crystal	symmetry	case	method	remark	result	experiment
Y2IrNi3	R-3m	-	DFT (LDA)	-	DOS near EF (about ±0.4 eV) 0.825 states/eV per atom	-
CaNi4Ge6	I-42m, no. 121	-	DFT-PBEsol	-	elastic stiffness constant C33 199.7 GPa; elastic stiffness constant C44 50.34 GPa; Voigt-Reuss-Hill Poisson ratio ν_VRH 0.330; polycrystalline P-wave velocity 5.007 km/s; shear sound speed (polycrystalline) 2.524 km/s; Debye temperature from elastic wave velocities 338.4 K	-
NiPt3Cu12	Im-3m	-	EAM (force field)	-	Voigt–Reuss–Hill shear modulus 56.92 GPa; isotropic Young's modulus in the Voigt–Reuss–Hill (VRH) scheme 152.4 GPa; frequency of the highest optical mode at Γ in the computed cell 281.7 cm-1; ΔE_mix vs. Pm-3m PtCu3 and Pm-3m NiCu3 2.515 meV/atom; Voigt-Reuss-Hill Poisson ratio ν_VRH 0.339; polycrystalline P-wave velocity 4.319 km/s	-
Ti2TaSn	P4/mmm, no. 123	-	DFT-r2SCAN	-	enthalpy of formation -0.28 eV per atom	-
ordered Mg0.125Zn0.875S0.625Se0.375	P3m1, no. 156	phosphorus-for-sulfur substitution (site 5 of 5), 1 in 15	r2SCAN+rVV10	doubtful: it includes the strain energy of another functional's geometry	energy of substitution 2.96 eV	-
TaNb5As2P4	Cm	-	SG4	-	DOS near EF (about ±0.4 eV) 0.251 states/eV per atom	-
Ru2CuAl3	Cmmm, no. 65	(010) surface, 6.2 Å film	DFT-r2SCAN	-	surface energy σ 2.22 J/m²	-
MnNiCu2	I4/mmm, no. 139	(100) surface, 5.3 Å film	DFT-HSE06	doubtful: it includes the strain energy of another functional's geometry	surface energy σ 1.49 J/m²	-
Na2LaYS4	P2/m	-	DFT-PBEsol	-	a-axis lattice constant 6.972 angstrom; b lattice parameter 4.058 angstrom; unit-cell parameter c 7.037 angstrom; crystallographic density Dx 3.561 g/cm^3; nearest-neighbor distance averaged over all atoms 2.800 angstrom; angle β between the conventional lattice vectors a and c 109.6 deg	-
RuAl2	I4/mmm, no. 139	-	DFT-HSE06	-	calculated maximum bandgap in the neighbourhood of the Fermi energy 0.474 eV; calculated gap between the highest occupied and lowest unoccupied levels 0.474 eV	RuAl2 (Fddd): band gap 0.3 eV (polycrystal, 95% dense, Arrhenius fit of resistivity above 500 K)
Ba2RhPdGa	P4/nmm, no. 129	neutral palladium on the gallium site, 30-atom cell, from the pure elements	PET-OMAD-S (machine-learned potential)	-	defect formation enthalpy ΔHf 1.17 eV	-
FeGe2	I4/mcm	-	DFT-r2SCAN	-	a-axis lattice constant 5.928 angstrom; unit-cell parameter c 4.909 angstrom; crystallographic density Dx 7.745 g/cm^3; nearest-neighbor distance averaged over all atoms 2.523 angstrom; shortest interatomic distance 2.454 angstrom	a = 5.911, c = 5.001 Å (C16 type), density 7.7 g/cm³ (tetragonal)
Rh2CuAl	Fm-3m, no. 225	zinc-for-copper substitution, 1 in 8	DFT-PBEsol	-	DOS near EF (about ±0.4 eV) 0.843 states/eV per atom	-
Sr2CaLaTe4	P2/m, no. 10	-	DFT-PBEsol	-	shear sound speed (polycrystalline) 2.127 km/s; Debye temperature from elastic wave velocities 218.0 K	-
molybdenum ditelluride	P-6m2, no. 187	two-dimensional structure, 1 layer	HISS	-	calculated bandgap energy 1.51 eV	MoTe2 (P63/mmc): optical gap 1.1 eV (nanostructure, 1 layer, absorption spectrum)
Hf3IrAl3Si2	P31m, no. 157	-	r2SCAN+rVV10+SOC	-	DOS near EF (about ±0.4 eV) 0.515 states/eV per atom	-
TiNi5Si	P4/mmm, no. 123	silver-for-nickel substitution (12-fold site), 1 in 20	MS-B86bl	-	DOS near EF (about ±0.4 eV) 0.518 states/eV per atom	-
Rh2AgSi	P4/mmm	(110) surface, 4.0 Å film	DFT-r2SCAN	-	DOS near EF (about ±0.2 eV) 0.877 states/eV per atom	-
SrCo2Sb2	I4/mmm	(101) surface, 12.0 Å film	DFT-r2SCAN	-	DOS near EF (about ±0.2 eV) 0.484 states/eV per atom; spin polarisation in the vicinity of the Fermi level -0.33 %; highest spin magnetic moment among all atomic sites 1.801 μ_B	-
ordered Zr0.5Ti0.5AsTe	Imm2, no. 44	neutral tellurium on the titanium site, 30-atom cell	DFT-HSE06	-	DOS near EF (about ±0.4 eV) 0.210 states/eV per atom	-
Hf3AlN	Cmcm, no. 63	cadmium-for-aluminum substitution, 1 in 6	DFT-r2SCAN	-	energy of substitution 1.12 eV	-
cesium bromide	-	slab model of the (10-10) surface, about 13 Å thick, with K for the outermost Cs	DFT-PBEsol	-	CBM depth below vacuum 1.44 eV	-
Be2Sn2P2BiSb	P1, no. 1	-	AM05	doubtful: it includes the strain energy of another functional's geometry	ΔE_mix vs. Cc BeSnPBi and Cc BeSnPSb 1.132 meV/atom	-
Mg4RhAu2Ag	R-3m, no. 166	cadmium-for-magnesium substitution (next to 3 Ag, 4 Au, 6 Mg and 1 Rh), 1 in 16	MS0	-	DOS near EF (about ±0.4 eV) 0.320 states/eV per atom	-
Ba2Sr6Au	Fm-3m, no. 225	(111) surface, 21.1 Å film	WC	-	vacuum work function 2.54 eV	-
SnPt4Se10	P-3m1, no. 164	sulfur-for-selenium substitution (site 5 of 5), 10% S	OFR2	-	DOS near EF (about ±0.4 eV) 0.179 states/eV per atom	-
ordered AgAl0.25Ga0.75Te2	Cm, no. 8	-	DFT-r2SCAN	-	mean separation ⟨d⟩ between aluminum and its 4 closest neighbors 2.665 angstrom; mean separation ⟨d⟩ between gallium and its 4 closest neighbors 2.682 angstrom	-
LuZn2	Imma, no. 74	(110) surface, 5.5 Å film	DFT-HSE06	-	vacuum work function 3.47 eV	-
CoPd2Ni	R3m	(11-20) surface, 6.6 Å film	DFT-r2SCAN	-	net spin moment 0.90 Bohr magnetons per atom	-
Hf3Rh2PdAl3	P-62m	-	DFT-PBEsol	-	enthalpy of formation -0.82 eV per atom	-
A15 Nb3Al	Pm-3n	Ag substituting for Al, 1 in 8	PET-OMat-S (machine-learned potential)	-	energy of substitution 1.44 eV	-
LaYP2	P4/mmm, no. 123	neutral lanthanum vacancy, 32-atom cell	DFT-PBEsol	-	DOS near EF (about ±0.4 eV) 0.374 states/eV per atom	-